Zn2NBr (Pna21)
functional: PBEsol
calculated largest energy gap near the Fermi level: 1.988 eV
calculated electronic gap between occupied and empty levels: 1.988 eV
measured: band gap 3.28 eV

Mo2LaRbO8 (P4/nnc)
functional: PBEsol+SOC
calculated largest energy gap near the Fermi level: 4.016 eV
calculated electronic gap between occupied and empty levels: 4.016 eV

Sn2ZnMg3O8 (Imm2), neutral Sn vacancy (V_{Sn}), simulation box of 28 atoms
functional: HSE06
remark: doubtful: the run may have ended in a false, metastable or unconverged electronic or spin state
calculated largest energy gap near the Fermi level: 1.591 eV
calculated electronic gap between occupied and empty levels: 0.000 eV

CuScSe2 (P2/m)
functional: r2SCANh+SOC
calculated largest energy gap near the Fermi level: 0.941 eV
calculated electronic gap between occupied and empty levels: 0.941 eV

KAg3CdC6N6 (P312)
functional: HSE06
calculated largest energy gap near the Fermi level: 3.950 eV
calculated electronic gap between occupied and empty levels: 3.950 eV

Sb4S3SeTe2 (Cm), Bi replacing Sb (Bi_{Sb}) (next to 6 Te), 1 out of 12
functional: rVV10
calculated largest energy gap near the Fermi level: 0.275 eV
calculated electronic gap between occupied and empty levels: 0.275 eV

MnUO4 (Imma)
functional: AM05+U
remark: doubtful
calculated largest energy gap near the Fermi level: 0.785 eV

ReO3-type AlF3
functional: evGW0@r2SCAN
calculated largest energy gap near the Fermi level: 13.07 eV
calculated electronic gap between occupied and empty levels: 13.07 eV
measured: AlF3 (R-3c): band gap 11.0 eV (approximate value)

scheelite-type ZrSiO4, As replacing Si (As_{Si}), 1 out of 4
functional: DD-r2SCANH
remark: doubtful
calculated largest energy gap near the Fermi level: 2.821 eV
measured: undoped ZrSiO4 (phase not stated): band gap 6.5 eV (approximate)

InAlB2P4 (Pmm2)
functional: HISS
calculated largest energy gap near the Fermi level: 1.437 eV
calculated electronic gap between occupied and empty levels: 1.437 eV

Zn4Be2SeTe5 (Cm), neutral antisite Se on the Te sublattice (Se_{Te}) (site 2 of 5), simulation box of 36 atoms
functional: DD-RSH-CAM
calculated largest energy gap near the Fermi level: 2.664 eV
calculated electronic gap between occupied and empty levels: 2.664 eV

Sn3Ge3Se4Te2 (Cm), As replacing Te (As_{Te}) (next to 4 Ge and 2 Sn), 1 out of 6
functional: r2SCAN
calculated largest energy gap near the Fermi level: 0.216 eV
calculated electronic gap between occupied and empty levels: 0.000 eV

Ti2PbCaO6 (Amm2), neutral Ti vacancy (V_{Ti}), simulation box of 30 atoms
functional: r2SCAN+rVV10
remark: doubtful
calculated largest energy gap near the Fermi level: 1.496 eV

TiZn2O4 (P4322), Ag replacing Zn (Ag_{Zn}) (6-fold site), 1 out of 8
functional: LDA
remark: doubtful
calculated largest energy gap near the Fermi level: 1.081 eV
measured: undoped TiZn2O4 (cubic inverse spinel, Fd-3m): optical gap 3.44 eV (direct Tauc plot, phase assigned within multiphase powder, diffuse reflectance Tauc plot)

Bi2SrO4 (C2/m), Ga replacing Bi (Ga_{Bi}) (site 2 of 2), 1 out of 8
functional: HSE06
calculated largest energy gap near the Fermi level: 3.889 eV
calculated electronic gap between occupied and empty levels: 3.889 eV

anatase TiO2, Zn replacing Ti (Zn_{Ti}), 1 out of 10
functional: PBEsol
calculated largest energy gap near the Fermi level: 2.239 eV
calculated electronic gap between occupied and empty levels: 0.000 eV
measured: undoped TiO2 (anatase, I41/amd): band gap 3.2 eV

Zr3SiO8 (I-42m), neutral Zr vacancy (V_{Zr}) (8-fold site), simulation box of 24 atoms
functional: optB86b-vdW
calculated largest energy gap near the Fermi level: 4.085 eV
calculated electronic gap between occupied and empty levels: 0.000 eV

Cr2Si2O7 (C2/m), neutral O vacancy (V_{O}) (site 3 of 3), simulation box of 33 atoms
functional: HSE06
remark: not the ground state
calculated largest energy gap near the Fermi level: 2.746 eV
calculated electronic gap between occupied and empty levels: 2.746 eV
net magnetic moment of the simulation cell (spin only): 18 Bohr magnetons
largest single-site spin moment (m_max): 3.195 Bohr magnetons

In2AlN3 (Cm), neutral In vacancy (site 3 of 4), 36-atom cell
functional: HSE03
calculated largest energy gap near the Fermi level: 0.449 eV
calculated electronic gap between occupied and empty levels: 0.449 eV
net magnetic moment of the simulation cell (spin only): 3 Bohr magnetons
largest single-site spin moment (m_max): 0.503 Bohr magnetons

Ca2VO3 (Immm)
functional: HSE06
calculated largest energy gap near the Fermi level: 3.576 eV
calculated electronic gap between occupied and empty levels: 3.576 eV
largest single-site spin moment (m_max): 2.409 Bohr magnetons

ZnSc2O4 (R3m), Al replacing Sc (Al_{Sc}) (4-fold site), 1 out of 8
functional: HSE06
calculated largest energy gap near the Fermi level: 4.950 eV
calculated electronic gap between occupied and empty levels: 4.950 eV

AlGaIn2As4 (P-4m2)
functional: HSE06
calculated largest energy gap near the Fermi level: 1.062 eV
calculated electronic gap between occupied and empty levels: 1.062 eV

Zn2BeSe2Te (P3m1)
functional: WC
calculated largest energy gap near the Fermi level: 1.224 eV
calculated electronic gap between occupied and empty levels: 1.224 eV

K2CoSnO4 (I-4), neutral K vacancy (site 2 of 2), 32-atom cell
functional: HSE06
calculated largest energy gap near the Fermi level: 1.954 eV
calculated electronic gap between occupied and empty levels: 0.000 eV
net magnetic moment of the simulation cell (spin only): 13 Bohr magnetons
largest single-site spin moment (m_max): 2.795 Bohr magnetons

Al2In4P5Sb (P1), neutral antisite Al on the In sublattice (Al_{In}) (site 4 of 4), simulation box of 48 atoms
functional: r2SCAN0
calculated largest energy gap near the Fermi level: 2.290 eV
calculated electronic gap between occupied and empty levels: 2.290 eV

MoWS3Se (P-3m1), As replacing Se (As_{Se}), 1 out of 6
functional: HSE06+D3(BJ)
remark: doubtful
calculated largest energy gap near the Fermi level: 1.064 eV
net magnetic moment of the simulation cell (spin only): 0.500 Bohr magnetons
largest single-site spin moment (m_max): 0.154 Bohr magnetons

TaLiO3 (P-1), N replacing O (N_{O}) (site 2 of 3), 1 out of 18
functional: HSE06
calculated largest energy gap near the Fermi level: 2.836 eV
calculated electronic gap between occupied and empty levels: 2.413 eV
net magnetic moment of the simulation cell (spin only): 1 Bohr magnetons
largest single-site spin moment (m_max): 0.667 Bohr magnetons
measured: undoped TaLiO3 (R3c): band gap 4.71 eV (UV absorption edge)

3R-CuScO2, Ge replacing O (Ge_{O}), 1 out of 14
functional: r2SCANh
calculated largest energy gap near the Fermi level: 1.396 eV
calculated electronic gap between occupied and empty levels: 0.486 eV
measured: undoped CuScO2 (3-layer polytype, R-3m): optical gap 3.88 eV (powder, UV-vis absorption spectra)

LuGe2TaO8 (I-4)
functional: HSE06
calculated largest energy gap near the Fermi level: 5.177 eV
calculated electronic gap between occupied and empty levels: 5.177 eV

Zn5Mg2Te7 (Imm2)
functional: LDA
calculated largest energy gap near the Fermi level: 1.321 eV
calculated electronic gap between occupied and empty levels: 1.321 eV

Pb4SeTe3 (Pm)
functional: r2SCAN0
calculated largest energy gap near the Fermi level: 1.185 eV
calculated electronic gap between occupied and empty levels: 1.185 eV

wurtz-stannite CdCu2SiS4, Ge replacing S (Ge_{S}) (site 2 of 3), 1 out of 16
functional: HISS
calculated largest energy gap near the Fermi level: 1.160 eV
calculated electronic gap between occupied and empty levels: 0.853 eV
measured: undoped CdCu2SiS4 (wurtz-stannite, Pmn21): band gap 2.45 eV (300 K, indirect)